Compound; Space group; Method; Bulk elastic modulus [GPa]; experimental value
eta-TiNi3; -; rVV10; 193; -
rhombohedral LaAlO3; -; PBEsol, Reuss's bound at 300 K, on the crystal relaxed again in that; 187; bulk modulus = 195.8 GPa (average of Carpenter et al.'s measured elastic constants)
FeAl2O4; Fd-3m, no. 227; LDA; 213; bulk modulus = 210.3 GPa (hercinite, adiabatic)
α-Cr2O3; -; PBEsol, Reuss's bound at 300 K, on the crystal relaxed again in that; 213; bulk modulus = 238 GPa (eskolaite (corundum), 298 K, isothermal, K' fixed at 4)
B1 YbTe; -; BEEF-vdW; 32; bulk modulus = 46 GPa
rock-salt EuSe; Fm-3m; vdW-DF2; 40; bulk modulus = 52 GPa (cubic)
normal spinel MgAl2O4; -; BLYP; 175; bulk modulus = 195 GPa (spinel, 298 K)
NdPO4; P2_1/c, no. 14; r²SCAN0; 132; bulk modulus = 127 GPa (polycrystal)
diopside (CaMgSi2O6); C2/c, no. 15; r²SCAN+D4; 119; bulk modulus = 113.5 GPa (clinopyroxene, 298 K)
Tb3Fe5O12; Ia-3d, no. 230; optB86b-vdW; 159; -
sapphire (Al2O3); -; LAK; 259; bulk modulus = 253.5 GPa (295 K, Voigt-Reuss-Hill average of measured elastic constants)
rock-salt HfN; Fm-3m; r²SCANh; 290; bulk modulus = 306 GPa (rock salt, from single-crystal elastic constants)
hcp Hf; -; revTPSS; 116; bulk modulus = 109 GPa (300 K)
brucite Mg(OH)2; P-3m1; MS2; 52; bulk modulus = 42 GPa (brucite)
antifluorite Mg2Sn; -; HSEsol; 48; bulk modulus = 41 GPa
CoCO3; R-3c; B3LYP; 121; bulk modulus = 125 GPa
BaV6O11; P63/mmc; revPBE+D3; 196; -
Ti5Si3; P6_3/mcm, no. 193; SCAN; 149; bulk modulus = 140 GPa (single crystal, Hill average of elastic constants measured by resonance)
ZnWO4; P2/c, no. 13; AM05; 146; bulk modulus = 145 GPa (wolframite, powder, high-pressure x-ray diffraction)
rock-salt YbS; Fm-3m; optB88-vdW; 46; bulk modulus = 72 GPa
K2Ca(CO3)2; R-3m; r²SCAN+D4; 55; bulk modulus = 46.9 GPa (single crystal, 295 K, single-crystal and powder synchrotron XRD in a diamond anvil cell)
rutile GeO2; P42/mnm; r2SCAN; 252; bulk modulus = 265 GPa (rutile type, K' fixed at 4, high-pressure X-ray diffraction)
Mo; Im-3m; PBE+D3; 279; bulk modulus = 267 GPa (isothermal, pressure derivative fixed from ultrasonics, diamond anvil cell XRD)
CuMnO2; C2/m; PBE+U, Reuss's bound, as under hydrostatic pressure; 88; bulk modulus = 116 GPa (monoclinic distorted delafossite, powder, synchrotron XRD in diamond anvil cell)